Simulation summary

[r²SCAN+rVV10] Sb2B3N3P2 (space group R3m): ρ = 5.243 g cm⁻³, nearest-neighbor distance averaged over all atoms = 1.839 angstrom, unit cell dimension a = 2.878 angstrom, unit-cell edge length c = 50.31 angstrom, average distance from the Sb site to its first coordination shell = 2.351 angstrom
[SevenNet-0 (machine-learned potential)] SrPbO₃ (space group I4/mcm, #140): mean atomic volume = 15.4 Å3/atom; vs observed: SrPbO3 (Pnma): volume = 14.54 Å³/atom (diffraction)
[DFT (PBEsol)] Sc₄C₂SbAs (space group P6̄m2, #187), biaxially strained by -1% in the (112̄0) plane: mean density of states in a window of roughly ±0.2 eV centred on EF = 0.287 states/eV per atom, elastic strain energy = 2.202 meV per atom, mean biaxial stress (tension positive) = -2.037 GPa
[DFT (PBEsol)] Hg₃Sn₂Se₂Te₃ (space group C2/m, #12): mean atomic volume = 26.6 Å3/atom